Calculated properties

Task: estimate the PET-MAD-S 1.6 (machine-learned potential) result for InGaAsSb (R3m) (-4.5% (0001) biaxial strain).
Answer: energy relative to the unstrained structure 37.51 meV/atom and average in-plane stress (tensile positive) -4.870 GPa

Task: estimate the HSEsol result for a sheet of CoBrCl (+1% biaxial strain in its plane).
Answer: largest on-site spin moment 2.645 μB

Task: estimate the DFT (PBE) result for PdAu (R-3m) (+1.6% (0001) biaxial strain).
Answer: minimum optical phonon frequency ω_min at the Γ point (imaginary modes negative) 84.92 cm^-1

Q: What does r2SCAN meta-GGA give for antiperovskite Sr3PbO (Pm-3m)?
A: The a is 5.173 angstrom, the crystal density is 5.830 g/cm3 and the mean NN distance is 2.801 angstrom.
As measured, Sr3PbO (Pm-3m) has a = 5.15 Å (diffraction).